DFT results

orthorhombic Y3Ga11 [Immm] | DFT-r2SCAN | electronic DOS at the Fermi energy: 0.25 per eV per atom
tetragonal Sr2Pt4Ge3Sb [P-4m2] | DFT-r2SCAN | mean Sr Bader volume: 17.9 Å3 | mean Pt Bader volume: 24.7 Å3 | mean Ge Bader volume: 16.9 Å3 | mean Sb Bader volume: 21.3 Å3
trigonal Lu2CoGa3 [P-3m1] | DFT-r2SCAN | mean Bader charge on lutetium atoms: 1.53 e | mean Bader charge on cobalt atoms: -0.77 e | mean Bader charge on gallium atoms: -0.76 e
Ca4PdAu [C2/c] | DFT-r2SCAN | electronic DOS at the Fermi energy: 0.53 per eV per atom
orthorhombic La3MgIr2 [Ibam] | DFT-r2SCAN | 5d-projected local density of states at the Fermi level per eV per lanthanum atom: 0.72 | 4f-projected local density of states at the Fermi level per eV per lanthanum atom: 0.053 | 5d-projected local density of states at the Fermi level per eV per iridium atom: 0.12
C28H16Cd2N4O8 [P-1] | r²SCAN+rVV10 | elastic stiffness constant C11: 60.2 GPa | elastic stiffness constant C12: 57.3 GPa | elastic stiffness constant C13: 19.4 GPa | elastic stiffness constant C22: 95.9 GPa | elastic stiffness constant C23: 22.9 GPa | elastic stiffness constant C33: 20.7 GPa
Na2Ag2NpS4 [C2/m] | DFT-r2SCAN | nearest-neighbour bond length d(Ag–S): 2.48 angstrom | nearest-neighbour bond length d(Np–S): 2.72 angstrom | nearest-neighbour bond length d(Na–S): 2.86 angstrom
NaTm(SO4)2 [P21/m] | DFT-HSE06 (remark: 4f levels left out) | computed direct gap E_g^dir: 8.04 eV
trigonal ordered Cd0.25Zn0.75O [P3m1] | DFT-HSE06 | computed energy band gap: 1.70 eV; vs lab value: Cd0.25Zn0.75O (alloy, P63mc): band gap = 2.46 eV (film, near-band-edge luminescence)
orthorhombic La6Co2Sn [Immm] | DFT-r2SCAN | DOS(E_F) (with SOC): 0.50 per eV per atom
orthorhombic Ca7Ga3N2 [Cmmm] | DFT-r2SCAN | bulk modulus: 49 GPa
Lu2WO6 [C2/c] | DFT-r2SCAN | atomisation energy per atom including spin-orbit effects: 6.92 eV atom⁻¹
AgCu4F7 [Imm2] | r²SCAN+U | largest sphere-integrated spin magnetic moment: 0.75 μ_B | energy by which the best altermagnetic configuration is favored over the best non-altermagnetic one: -29 meV per magnetic atom
orthorhombic Ca4InN [Cmcm] | r²SCAN+rVV10 | ρλ along the worst axis: 295 ×10⁻¹⁶ Ω m² | transport spin polarisation: 49 %
tetragonal Sc4TiSb5 [I4/mmm] | DFT-r2SCAN | principal EFG component V_zz at the Ti site: -1.52 ×10²¹ V/m² | asymmetry parameter of the electric field gradient at Ti: 0.72 | Ti quadrupolar coupling magnitude: 9.07 MHz | position of the highest-frequency peak in the titanium NQR spectrum: 1.84 MHz
orthorhombic VFeNiRu [Pmmm] | DFT-r2SCAN | principal EFG component V_zz at the V site: -0.76 ×10²¹ V/m² | asymmetry parameter of the electric field gradient at V: 0.11 | V quadrupolar coupling magnitude: 0.951 MHz | position of the highest-frequency peak in the vanadium NQR spectrum: 0.204 MHz | principal EFG component V_zz at the Fe site: -3.14 ×10²¹ V/m² | asymmetry parameter of the electric field gradient at Fe: 0.43